Simulation summary

With optB88-vdW, we obtain for Ga1 In2 N3 (P3̄m1, trigonal) (ε_biax = +2% in the (0001) plane) (remark: doubtful: the gap is so narrow that the bands may be crossed or inverted) a calculated band gap of 0.08 eV.

With PBEsol, we obtain for zinc-blende cadmium telluride a volume of 34.2 Å³ per atom. Experiment gives it a volume of 34.01 Å³/atom (diffraction).

Calculations on Ag1 Al6 (R3̄, rhombohedral) with PBEsol yield a lattice constant a of 7.546 Å, a lattice constant c of 6.951 Å, a density of 3.921 g/cm³ and a mean distance to the nearest neighbour of 2.823 Å.

Calculations on MoIrCo2 (P4/mmm) with PBEsol yield a bulk modulus of 311 GPa.

Calculations on ordered CdS₀.₅Se₀.₅ (P4̄m2, tetragonal) (uniaxial strain ε = +2% along [001]) with rev-vdW-DF2 yield a volume of 27.8 Å³ per atom.

With PBEsol, we obtain for Au1 In1 Sn1 (P4/nmm, tetragonal) an energy of formation of -0.21 eV per atom.

With PBE, we obtain for nickel carbide (P6₃22, hexagonal) (in the unit cell of Ni₃N) a density of states within about 0.2 eV of the Fermi level of 0.669 states/eV per atom.

With LDA, we obtain for lanthanum scandate (P6̄m2, hexagonal) an elastic constant C13 of 59.60 GPa, an elastic constant C33 of 359.4 GPa, an elastic constant C44 of 29.33 GPa, a Poisson's ratio (Hill average) of 0.355, a longitudinal speed of sound in a polycrystal of 6.429 km/s and a transverse speed of sound in a polycrystal of 3.052 km/s.

Calculations on Heusler LuPd₂In with PBEsol yield an elastic constant C44 of 59.06 GPa, a Poisson's ratio (Hill average) of 0.357, a longitudinal speed of sound in a polycrystal of 3.967 km/s, a transverse speed of sound in a polycrystal of 1.870 km/s and an elastic Debye temperature of 238.6 K.

Calculations on Mo2 Ta1 W1 (F4̄3m, cubic) with r²SCAN yield a bulk modulus of 267 GPa.

With PBEsol, we obtain for Os (P63/mmc) (at 6 GPa) a lattice constant a of 2.716 Å, a lattice constant c of 4.293 Å, a density of 23.05 g/cm³, a mean distance to the nearest neighbour of 2.658 Å, a shortest distance from Os to its first shell of neighbours of 2.658 Å and a longest distance from Os to its first shell of neighbours of 2.716 Å. Experiment gives Os (P63/mmc) at ambient pressure a density of 22.48 g/cm³ (directly measured). Experiment gives Os (hcp, P63/mmc) at ambient pressure a = 2.736, c = 4.319 Å.

With PBEsol on HSE06 bands + SOC, we obtain for ScInGaN3 (P3m1) (+2.25% biaxial strain in the (0001) plane) an electron mobility at 300 K (mean over directions) of 812.8 cm²/(V s), an electron mobility at 300 K (in the strained plane, on average) of 786.9 cm²/(V s), an electron mobility at 300 K (normal to the strained plane) of 864.4 cm²/(V s), a hole mobility at 300 K (mean over directions) of 53.62 cm²/(V s), a hole mobility at 300 K (in the strained plane, on average) of 40.77 cm²/(V s) and a hole mobility at 300 K (normal to the strained plane) of 79.31 cm²/(V s).

Calculations on Ti₂AlC MAX phase (ε_biax = +0.75% in the (0001) plane) with PBEsol yield a calculated band gap of 0.00 eV. When unstrained Ti2AlC (MAX phase, P63/mmc) is measured, the band gap is 0 eV (a metal, no gap).

Calculations on Li1 Mg1 (P4/mmm, tetragonal) (superlattice, 1/1 stacking) with r²SCAN yield a resistivity at 300 K of 6.2 μΩ cm.

Calculations on rock-salt SrS (Fm-3m) with HSE06@PBE yield a calculated smallest direct gap of 3.997 eV. In the lab, SrS (Fm-3m) shows a smallest direct gap of 4.83 eV (NaCl structure, 2 K, at X).

Calculations on wurtzite boron phosphide (P6₃mc, hexagonal) with PBEsol on HSE06 bands + SOC (remark: doubtful) yield an electron mobility at 300 K (mean over directions) of 3398 cm²/(V s), an electron mobility at 300 K (in the basal plane) of 2711 cm²/(V s), an electron mobility at 300 K (along c) of 4772 cm²/(V s), an electron mobility at 300 K (in the strained plane, on average) of 3741 cm²/(V s), an electron mobility at 300 K (normal to the strained plane) of 2711 cm²/(V s) and a hole mobility at 300 K (mean over directions) of 1937 cm²/(V s). As measured, BP (F-43m) has an electron mobility of 120 cm²/(V s) (300 K, drift mobility, purest material). As measured, BP (adamantine, F-43m) has a hole mobility of 500 cm²/(V s) (300 K, Hall mobility). As measured, BP (zincblende, F-43m) has an electron mobility of 120 cm²/(V s) and an electron mobility of 40 cm²/(V s) (300 K, approximate).

Calculations on ordered Zn₀.₅Hg₀.₅Te (P4̄m2, tetragonal) with LDA (remark: doubtful: it includes the strain energy of another functional's geometry) yield an energy of mixing from ZnTe and HgTe in the F-43m structure of 12.45 meV/atom.

Calculations on As1 Ba1 Li1 (P6̄m2, hexagonal) with WC yield a mean electron mass of 0.11 electron masses.

Calculations on HfTa3C4 (Pm-3m) with TPSS (remark: doubtful: it includes the strain energy of another functional's geometry) yield an energy of formation of -0.82 eV per atom.

Calculations on Ag1 Au1 Pd2 Sn2 (P3̄m1, trigonal) with PBEsol yield a resistivity times mean free path, ρλ (in the basal plane) of 12.21 10⁻¹⁶ Ω m², a resistivity times mean free path, ρλ (along c) of 21.10 10⁻¹⁶ Ω m², a Poisson's ratio (Hill average) of 0.410, a longitudinal speed of sound in a polycrystal of 3.738 km/s, a transverse speed of sound in a polycrystal of 1.457 km/s and an elastic Debye temperature of 189.1 K.

With PBEsol, we obtain for fluorite-type PtIn₂ a lattice constant a of 6.374 Å, a density of 10.89 g/cm³ and a mean distance to the nearest neighbour of 2.760 Å. In the lab, PtIn2 (Fm-3m) shows a = 6.353 Å (fluorite) and a density of 10.94 g/cm³ (damiaoite).

Calculations on TiW2 (P-3m1) with PBE+SOC yield a calculated band gap of 0.00 eV.

With PBEsol, we obtain for ordered InSb₀.₇₅As₀.₂₅ (P4̄3m, cubic) a density of 5.652 g/cm³, a mean distance to the nearest neighbour of 2.731 Å, a lattice constant a of 6.417 Å, a mean distance from As to its 4 nearest neighbours of 2.683 Å and a mean distance from Sb to its 4 nearest neighbours of 2.812 Å.

Calculations on B3 beryllium selenide with SCAN yield a volume of 17.1 Å³ per atom.

Calculations on Na (Im-3m) (-1% biaxial strain in the (110) plane) with PBEsol (remark: doubtful) yield a volume of 36.0 Å³ per atom. In the lab, unstrained Na (Im-3m) shows a volume of 37.98 Å³/atom (78 K, diffraction).

Calculations on Ta (Im-3m) (at 3 GPa) with optB88-vdW yield a density of states within about 0.2 eV of the Fermi level of 1.350 states/eV per atom, a mean Fermi velocity of 5.987 10⁵ m/s, a Drude plasma energy (mean over directions) of 9.023 eV and a resistivity times mean free path, ρλ (mean over directions) of 4.132 10⁻¹⁶ Ω m². In experiments on Ta (Im-3m) at ambient pressure, the plasma energy is 7.2 eV (295 K, Drude fit).

With PBEsol, we obtain for cubic boron arsenide (F4̄3m, cubic) (ε_biax = +0.8% in the (111) plane) a lattice constant a of 4.791 Å, a density of 5.178 g/cm³, a mean distance to the nearest neighbour of 2.066 Å, a shortest distance from As to its first shell of neighbours of 2.066 Å, a longest distance from As to its first shell of neighbours of 2.077 Å and a strain normal to the (111) plane of -0.186 %. In experiments on unstrained BAs (F-43m), a = 4.777 Å. In experiments on unstrained BAs (zincblende, F-43m), the density is 5.22 g/cm³ (300 K).

Calculations on InAlN2 (R3m) with PBEsol yield an elastic constant C33 of 344.9 GPa, an elastic constant C44 of 61.20 GPa, a Poisson's ratio (Hill average) of 0.300, a Vickers hardness (empirical estimate) of 11.30 GPa, a longitudinal speed of sound in a polycrystal of 6.913 km/s and a transverse speed of sound in a polycrystal of 3.693 km/s.

With PBEsol, we obtain for Al1 As2 In2 P1 (I4̄m2, tetragonal) (remark: without LO-TO splitting) a top optical phonon of 354 cm⁻¹.

With PW91, we obtain for TiAg (P4/nmm) a density of states within about 0.2 eV of the Fermi level of 0.582 states/eV per atom and a mean Fermi velocity of 3.855 10⁵ m/s.

With PBE, we obtain for Al1 B2 N2 P1 (I4̄m2, tetragonal) a mean electron mass of 0.35 electron masses.

With PBEsol, we obtain for ordered Sc₀.₅Al₀.₅N (P4̄m2, tetragonal) ((001) biaxial strain, ε∥ = -2.4%, ε⊥ = 0) a lowest optical phonon at the zone centre (negative if imaginary) of 258.9 cm⁻¹.